## GaInS3 in P63/mmc
GGA-PBEsol results
Voigt–Reuss–Hill shear modulus: 27.17 GPa
VRH Young's modulus: 73.22 GPa
elastic tensor component C11: 111.4 GPa
elastic tensor component C12: 81.66 GPa
elastic tensor component C13: 47.66 GPa
elastic tensor component C33: 143.2 GPa

## AlHg2AgS4 in I-42m
SOGGA11-X results
calculated lowest direct bandgap: 3.372 eV

## PbSbO2I in P21/m
mBEEF results
E_f: -1.24 eV/atom

## Hg6S5Se in P3m1
B3PW91 results
remark: doubtful: the run may have ended in a false, metastable or unconverged electronic or spin state
calculated E_gap: 0.34 eV

## AuKSe2 in P4/mbm, -2% biaxial strain parallel to (100)
r²SCAN results
c: 3.620 Å
volumetric mass density: 5.991 g/cm3
mean distance to the closest neighbouring atom: 2.718 Å
minimum first-shell coordination distance d_min of K: 3.425 Å
distance from K to its farthest first-shell neighbor: 3.958 Å
out-of-plane strain normal to (100): 1.781 %
experiment: unstrained AuKSe2 (P4/mbm): a = 7.699, c = 3.665 Å (diffraction)

## InTlS2-II
PET-OMAD-S (machine-learned potential) results
E_f: -0.55 eV/atom

## hcp Ru, +1.5% strain applied along the [0001] axis
LDA results
wavenumber of the lowest-lying optical phonon at the Brillouin zone centre (negative if imaginary): 196.4 1/cm

## PbTiScNaO6 in R3
r2SCAN+rVV10 results
E_f: -2.60 eV/atom